Computed values

| Formula | Symmetry | Case | Method | Result | lab value |
|---|---|---|---|---|---|
| HfCo<sub>2</sub>Al | I4/mmm, #139 | - | DFT-r2SCAN | a 4.245 angstrom; lattice parameter c 5.997 angstrom; crystallographic density D<sub>x</sub> 9.939 g/cc; mean distance to the closest neighbouring atom 2.598 angstrom; average distance d<sub>avg</sub> from Al to the 8 nearest atoms 2.598 angstrom | - |
| OsSi<sub>4</sub>P<sub>4</sub> | P1, #1 | - | DFT-r2SCAN | a 4.963 angstrom; lattice constant b 5.637 angstrom; lattice parameter c 6.191 angstrom; crystallographic density D<sub>x</sub> 4.663 g/cc; mean distance to the closest neighbouring atom 2.274 angstrom | - |
| In<sub>3</sub>GaAs<sub>3</sub>Sb | Pm, #6 | -1.5% uniaxial strain along [001] | DFT-r2SCAN | a 7.486 angstrom; lattice constant b 4.340 angstrom; lattice parameter c 7.402 angstrom; crystallographic density D<sub>x</sub> 5.547 g/cc; mean distance to the closest neighbouring atom 2.582 angstrom; shortest Sb–neighbor distance in the first coordination shell 2.626 angstrom | - |
| Mg<sub>3</sub>Zn<sub>4</sub>S<sub>5</sub>Se<sub>2</sub> | R3m, #160 | - | DFT-HSE06 | a 3.955 angstrom; lattice parameter c 68.37 angstrom; crystallographic density D<sub>x</sub> 3.511 g/cc; mean distance to the closest neighbouring atom 2.400 angstrom; shortest Mg–neighbor distance in the first coordination shell 2.430 angstrom; longest Mg–neighbour distance in the first coordination sphere 2.569 angstrom | - |
| magnesium orthogermanate (Mg<sub>2</sub>GeO<sub>4</sub>) | Imma, #74 | at 16 GPa | DFT-r2SCAN | a 5.673 angstrom; lattice constant b 11.48 angstrom; lattice parameter c 8.107 angstrom; crystallographic density D<sub>x</sub> 4.662 g/cc; mean distance to the closest neighbouring atom 1.825 angstrom; shortest O–neighbor distance in the first coordination shell 1.728 angstrom | Mg2GeO4 (olivine, Pnma) at ambient pressure: density = 4.029 g/cm³ (single crystal, 298 K) |
| indium sesquioxide (In<sub>2</sub>O<sub>3</sub>) | R-3, #148 | - | DFT-r2SCAN | a 5.551 angstrom; lattice parameter c 15.13 angstrom; crystallographic density D<sub>x</sub> 6.851 g/cc; mean distance to the closest neighbouring atom 2.121 angstrom | In2O3 (phase not stated): density = 7.179 g/cm³ (cubic) |
| AgBS2 | P21 | - | DFT-PBEsol | a 4.362 angstrom; lattice constant b 4.588 angstrom; lattice parameter c 7.135 angstrom; crystallographic density D<sub>x</sub> 4.266 g/cc; mean distance to the closest neighbouring atom 1.972 angstrom; β angle of the conventional unit cell 94.73 degrees | - |
| MgHgZnTe3 | Pmm2 | - | DFT-r2SCAN | a 4.500 angstrom; lattice constant b 4.509 angstrom; lattice parameter c 19.22 angstrom; crystallographic density D<sub>x</sub> 5.732 g/cc; mean distance to the closest neighbouring atom 2.737 angstrom | - |
| D022 vanadium trialuminide | - | - | DFT-r2SCAN | a 3.744 angstrom; lattice parameter c 8.241 angstrom; crystallographic density D<sub>x</sub> 3.791 g/cc; mean distance to the closest neighbouring atom 2.648 angstrom; shortest V–neighbor distance in the first coordination shell 2.648 angstrom; longest V–neighbour distance in the first coordination sphere 2.784 angstrom | a = 3.78, c = 8.322 Å (tetragonal) |
| L12 Ni<sub>3</sub>Sn | Pm-3m, #221 | - | DFT-r2SCAN | a 3.688 angstrom; crystallographic density D<sub>x</sub> 9.757 g/cc; mean distance to the closest neighbouring atom 2.608 angstrom | a = 3.734 Å (single crystal, single-crystal X-ray diffraction) |
| AlBN2 | Pmn21 | -0.5% biaxial strain in the (001) plane | DFT-r2SCAN | a 2.816 angstrom; lattice constant b 4.992 angstrom; lattice parameter c 4.532 angstrom; crystallographic density D<sub>x</sub> 3.431 g/cc; mean distance to the closest neighbouring atom 1.633 angstrom; shortest N–neighbor distance in the first coordination shell 1.541 angstrom | - |
| γ-triphosphorus pentanitride | - | at 16 GPa | DFT-r2SCAN | a 2.578 angstrom; lattice constant b 12.44 angstrom; lattice parameter c 4.203 angstrom; crystallographic density D<sub>x</sub> 4.016 g/cc; mean distance to the closest neighbouring atom 1.640 angstrom; shortest N–neighbor distance in the first coordination shell 1.564 angstrom | P3N5 (Imm2): a = 2.613 Å (powder XRD, on the paper's own axes); P3N5 (γ, Imm2) at ambient pressure: density = 3.65 g/cm³ |
| CaPbTe2 | R-3m | - | DFT-r2SCAN | a 4.571 angstrom; lattice parameter c 22.55 angstrom; crystallographic density D<sub>x</sub> 6.133 g/cc; mean distance to the closest neighbouring atom 3.223 angstrom | - |
| NaCl-type barium monoxide | - | - | DFT-HSE06 | a 5.529 angstrom; crystallographic density D<sub>x</sub> 6.026 g/cc; mean distance to the closest neighbouring atom 2.764 angstrom; shortest Ba–neighbor distance in the first coordination shell 2.764 angstrom; longest Ba–neighbour distance in the first coordination sphere 2.764 angstrom | a = 5.54 Å (NaCl type), density = 5.992 g/cm³ (cubic, single crystal, 298 K) |
| Li2PtO3 | C2/m | - | DFT-r2SCAN | a 5.194 angstrom; lattice constant b 8.987 angstrom; lattice parameter c 5.071 angstrom; crystallographic density D<sub>x</sub> 7.673 g/cc; mean distance to the closest neighbouring atom 2.055 angstrom; β angle of the conventional unit cell 110.0 degrees | a = 5.184 Å (on the paper's own axes) |
| HfZrTi<sub>2</sub>S<sub>8</sub> | P3m1, #156 | -2% uniaxial strain along [11-20] | r2SCAN+D3(BJ) | a 3.531 angstrom; lattice parameter c 23.14 angstrom; crystallographic density D<sub>x</sub> 4.185 g/cc; mean distance to the closest neighbouring atom 2.475 angstrom; shortest S–neighbor distance in the first coordination shell 2.433 angstrom; longest S–neighbour distance in the first coordination sphere 2.539 angstrom | - |